Compound; Space group; Case; Method; Remark; Result; measured
monoclinic Ta2MoAlN2; No. 11; neutral antisite aluminum on the tantalum sublattice (site 2 of 2), 24 atoms/cell; HISS; -; density of states within about 0.4 eV of the Fermi level 0.144 states/eV per atom; -
tetragonal Ta5Mo4Ni; No. 123; -; v2-sregTM; -; density of states within about 0.2 eV of the Fermi level 0.783 states/eV per atom; -
orthorhombic Ag2MnSbSe4; No. 31; bismuth at the selenium position (site 1 of 3), with 6.25% bismuth; HSE06; doubtful: the cells may be in different spin or electronic states, so their differences needn't come from the stated change; "net spin moment of the cell 16.76 μB; largest spin moment on one atom 4.304 μB"; -
orthorhombic Mg2Cd2HgTe5 (100); No. 44; film 6.9 angstroms in thickness; PBEsol; -; calculated smallest direct gap 1.706 eV; -
monoclinic Ag2Cu2TeO6 (010); No. 12; film 13.2 angstroms in thickness; r2SCAN; not the ground state; "mean distance to the nearest neighbour 2.016 Å; distance between the film's outermost nuclei 11.33 Å; shortest distance between two atoms 1.926 Å"; -
orthorhombic Au4Si (001); No. 20; film 11.7 angstroms in thickness; r2SCAN; -; work function 4.95 eV; -
rhombohedral Sc4PdZnGa2 (11-20); No. 166; film 9.3 angstroms in thickness; SevenNet-0 (machine-learned potential); -; surface energy 1.01 J/m2; -
LaRhGa; P4/nmm; (100) surface, 10.7 Å film; mBEEF; -; work function 3.31 eV; -
wurtzstannite copper cadmium germanium sulfide; -; arsenic at the sulfur position (site 2 of 3), 1 of 16 replaced; PBEsol; -; substitution energy 1.50 eV; -
hexagonal AgF (silver fluoride); No. 194; (10-10) surface plane, film 7.9 angstroms in thickness; r²SCAN+SOC; -; surface energy 0.44 J/m2; -
monoclinic Ga2AlPSb2; No. 8; tellurium at the antimony position, 1 of 10 replaced; r2SCAN; doubtful; substitution energy 0.51 eV; -
monoclinic WMo2SnS8; No. 6; -; PBEsol+DMFT; -; "largest lasting moment of a d shell in the paramagnet 0.153 μB; largest instantaneous moment of a d shell 1.763 μB; mass enhancement of the quasiparticles 1.097"; -
orthorhombic TaPt; No. 51; iron at the platinum position, 1 of 16 replaced; PBEsol; -; substitution energy 1.36 eV; -
Ca2PtNi3; R-3m; -; r2SCAN; -; "lattice constant a 5.074 Å; lattice constant c 12.85 Å"; -
orthorhombic Sr2WO4; No. 69; -; MS2; -; calculated band gap 0.00 eV; -
cubic barium zirconate; -; rhodium at the zirconium position, 1 of 7 replaced; HSE06; -; "calculated widest gap near the Fermi level 2.320 eV; calculated gap between filled and empty levels 1.645 eV; net spin moment of the cell 1 μB; largest spin moment on one atom 0.728 μB"; undoped BaZrO3 (cubic perovskite, Pm-3m): band gap 4.74 eV (UV-visible transmittance)